We ran DFT (LDA) on Tl2Cd2(SO4)3 (P213) and found that its formation energy per atom is -1.60 eV per atom.
We ran DFT (r2SCAN) on cobalt chromite spinel and found that its calculated electronic band gap is 1.69 eV. In experiments on it, the band gap is 2.5 eV (single crystal, 10 K, optical conductivity onset from reflectivity).
When beta-yttrium fluoride is calculated with r²SCAN+D4, the calculated lowest direct bandgap is 8.71 eV.
We ran r²SCAN+D3 on scheelite-type calcium molybdate (I4<sub>1</sub>/a) (remark: without LO-TO splitting) and found that its highest Γ-point phonon frequency is 898 1/cm. As measured, it has a highest zone-centre phonon of 879 cm⁻¹ (spontaneous Raman).
We ran BEEF-vdW on AgPd(IO<sub>3</sub>)<sub>3</sub> (P-1) and found that its cell parameter a is 7.474 Å, its b lattice parameter is 8.533 Å, its unit cell dimension c is 8.914 Å, its angle between the b and c axes is 62.95 deg, its interaxial angle β is 76.67 deg and its γ is 82.86 deg.
When wurtzite cadmium sulfide (P6<sub>3</sub>mc) is calculated with r²SCAN+D4 (remark: without LO-TO splitting), the highest Γ-point phonon frequency is 300 1/cm. Measurements on CdS (F-43m) find a highest zone-centre phonon of 246 cm⁻¹ (film, 4.1 nm, 100 K, in situ resonant Raman).
When strontium peroxide (SrO<sub>2</sub>) (I4/mmm) is calculated with DFT (r2SCAN), the calculated lowest direct bandgap is 3.48 eV.
When sillenite bismuth silicon oxide (on the r2SCAN structure) is calculated with G₀W₀@r²SCAN, plus r²SCAN's shift by spin-orbit coupling, the calculated electronic band gap is 3.48 eV. Experimentally, it has a band gap of 3.25 eV (298 K).
When perovskite barium zirconium sulfide is calculated with optB88-vdW, the cell parameter a is 7.127 Å, the b lattice parameter is 10.018 Å and the unit cell dimension c is 7.019 Å. Experimentally, it has a = 7.053, b = 9.973 Å (orthorhombic distorted perovskite (GdFeO3 type), powder, Pnma setting, X-ray diffraction, on the paper's own axes).
We ran G₀W₀@r²SCAN+U with spin-orbit coupling on FeOCl (Pmmn) (on the r2SCAN+U+rVV10 structure) and found that its calculated electronic band gap is 3.43 eV. When it is measured, the band gap is 1.9 eV.
We ran HSE06+D3 on Lu<sub>5</sub>In<sub>3</sub> (P6<sub>3</sub>/mcm) and found that its formation energy per atom is -0.47 eV per atom.
When B1 lanthanum monotelluride is calculated with DFT-PBEsol, the K<sub>0</sub> is 62 GPa. As measured, it has a bulk modulus of 60.6 GPa.
We ran r²SCANh on MnP-type iridium monosilicide (Pnma) and found that its cell parameter a is 5.537 Å, its b lattice parameter is 3.222 Å and its unit cell dimension c is 6.268 Å. Experimentally, it has a = 5.558, b = 3.211, c = 6.273 Å (diffraction, on the paper's own axes).
We ran r²SCAN, at 300 K with vibrations on TbVO4 (I41/amd) and found that its average volume per atom is 13.5 Å³ per atom. Experimentally, it has a volume of 13.44 Å³/atom (diffraction).
When Na<sub>2</sub>In<sub>2</sub>GeSe<sub>6</sub> (Cc) (on the r2SCAN+rVV10 structure) is calculated with evGW0, the calculated electronic band gap is 3.20 eV. In the lab, it shows a band gap of 2.47 eV (monoclinic).
We ran DFT (r2SCAN) on BaLa<sub>2</sub>ZnO<sub>5</sub> (I4/mcm) and found that its cell parameter a is 6.905 Å and its unit cell dimension c is 11.588 Å. Measurements on it find a = 6.91, c = 11.598 Å (diffraction).
We ran optB86b-vdW on celestine (strontium sulfate) (Pnma) and found that its formation energy per atom is -2.36 eV per atom. In the lab, it shows a formation enthalpy of -1450 kJ/mol (at 298 K).
When BaV<sub>2</sub>O<sub>6</sub>·H<sub>2</sub>O (P2<sub>1</sub>2<sub>1</sub>2<sub>1</sub>) is calculated with r²SCAN+D4, the K<sub>0</sub> is 35 GPa.
We ran r²SCAN+D4 on MnGeO3 (Pbca) and found that its average volume per atom is 12.1 Å³ per atom. When MnGeO3 (Pbca) is measured, the volume is 12.20 Å³/atom (diffraction).
We ran r²SCANh on CsCl-type ErAu and found that its average volume per atom is 22.1 Å³ per atom. In the lab, it shows a volume of 21.94 Å³/atom (diffraction).
We ran rev-vdW-DF2 on TiBr2 (P-3m1) and found that its cell parameter a is 3.608 Å and its unit cell dimension c is 6.490 Å. Experimentally, TiBr2 (P-3m1) has a = 3.629, c = 6.492 Å (CdI2 type).
When wurtzite-stannite Cu<sub>2</sub>CdSiS<sub>4</sub> is calculated with optB88-vdW, the formation energy per atom is -0.57 eV per atom.
When NaAlGe (P4/nmm) is calculated with optB86b-vdW, the longitudinal acoustic velocity (v<sub>L</sub>) is 4.64 km/s, the transverse speed of sound is 2.66 km/s and the Debye temp. is 317 K.
We ran SCAN on SrCu<sub>2</sub>O<sub>2</sub> (I4<sub>1</sub>/amd) and found that its cell parameter a is 5.434 Å and its unit cell dimension c is 9.787 Å. In the lab, it shows a = 5.48 Å (single crystal, X-ray diffraction).
When NiSO<sub>4</sub>·H<sub>2</sub>O (C2/c) is calculated with DFT (r2SCAN), the magnetization M is 0.22 μ_B/atom.
When Na<sub>2</sub>CdGe<sub>2</sub>S<sub>6</sub> (Cc) is calculated with revTPSS, the calculated lowest direct bandgap is 2.51 eV.
When cryolite (sodium hexafluoroaluminate) is calculated with rVV10, the cell parameter a is 5.406 Å, the b lattice parameter is 5.632 Å, the unit cell dimension c is 9.450 Å and the interaxial angle β is 124.54 deg. Experiment gives Na3AlF6 (P21/c) a = 5.414 Å (monoclinic alpha phase, 295 K, P21/n setting, diffraction, on the paper's own axes).
When kyawthuite (bismuth antimonate) is calculated with rVV10, the formation energy per atom is -1.49 eV per atom.
We ran vdW-DF3-opt2 on xenotime thulium phosphate and found that its K<sub>0</sub> is 160 GPa. As measured, it has a bulk modulus of 144 GPa (zircon, 300 K, high-pressure XRD).
When FeSb2O4 (P42/mbc) is calculated with PBE+D3 (remark: D3 may have made this false), the spin magnetic moment μ<sub>S</sub> on the iron atom is 3.36 Bohr magnetons. Experiment gives FeSb2O4 (P42/mbc) an ordered moment of 3.8 μB (for Fe, roughly, at 4.2 K, by neutron diffraction, on a powder).
When alpha-Fe2O3 (R-3c) is calculated with hybrid DFT (HSE06), the average volume per atom is 10.0 Å³ per atom. In experiments on it, the volume is 10.06 Å³/atom (diffraction).
We ran RPBE on CeAl2 (Fd-3m) and found that its second-order elastic constant C<sub>33</sub> is 144 GPa, its second-order elastic constant C<sub>44</sub> is 43.1 GPa and its second-order elastic constant C<sub>66</sub> is 43.1 GPa.